DFT results

Hf3ZrO8 [No. 65]
functional: DD-r2SCANH
calculated smallest direct gap: 5.770 eV

FrMnBi [No. 129], using the FrMnSb cell parameters
functional: SCAN0
calculated smallest direct gap: 1.732 eV
largest spin moment on one atom: 4.437 μB

silicon disulfide (SiS2) [No. 12]
functional: HSE06+D3(BJ)
calculated smallest direct gap: 1.857 eV

demicheleite-(Br) (bismuth sulfobromide)
functional: HSE06@PBE
calculated smallest direct gap: 2.819 eV
experiment: BiSBr (Pnma): smallest direct gap = 2.03 eV (film, photothermal deflection spectroscopy)

Cd8Mg2SeSTe8 [No. 1], P = 6 GPa
functional: Hartree-Fock
calculated smallest direct gap: 7.747 eV

Te2SeSO8 [Cm], -0.5% uniaxial strain along [010]
functional: GW (G₀W₀@r2SCAN)
calculated smallest direct gap: 4.871 eV

Na3Mn2BiO6 [No. 5], +1.5% (001) biaxial strain
functional: mBJ
calculated smallest direct gap: 2.394 eV

K2CP2 [No. 139]
functional: DD-r2SCANH
calculated smallest direct gap: 3.445 eV

In5Ga3Se8 [No. 156], uniaxial strain ε = -1% along [11-20]
functional: LAK
calculated smallest direct gap: 1.299 eV

Sc2P2Se3Te3 [No. 6], P = 4 GPa
functional: HSEsol
calculated smallest direct gap: 0.408 eV

Ca6As3P [No. 8]
functional: r2SCAN0
calculated smallest direct gap: 2.927 eV

AuAgF6 [No. 149]
functional: r2SCAN
calculated smallest direct gap: 0.672 eV